Simulation summary

Crystal  Symmetry  System  lab value  Theory  Remark  Result
CsTe₄  P2₁/c  neutral tellurium vacancy (site 2 of 4), 40-site supercell  -  revM11  -  computed widest gap near the Fermi level 5.212 eV; computed gap between filled and empty levels 5.212 eV
GaIn₂P₃  Pmm2  germanium-on-phosphorus substitution (site 4 of 4), 1 of 12 replaced  -  HSE06  doubtful  computed widest gap near the Fermi level 0.688 eV; net spin moment of the cell 0.000 μB; largest spin moment on one atom 0.000 μB
thallous chloroplatinate  Fm-3m  bromine-on-chlorine substitution, 1 of 24 replaced  -  HSE06  -  computed widest gap near the Fermi level 2.915 eV; computed gap between filled and empty levels 2.915 eV
chalcopyrite magnesium silicon diphosphide  -  antimony-on-phosphorus substitution, 1 of 32 replaced  undoped MgSiP2 (chalcopyrite, I-42d): band gap = 2.34 eV (UV-vis-NIR transmittance)  HISS  -  computed widest gap near the Fermi level 2.111 eV; computed gap between filled and empty levels 2.111 eV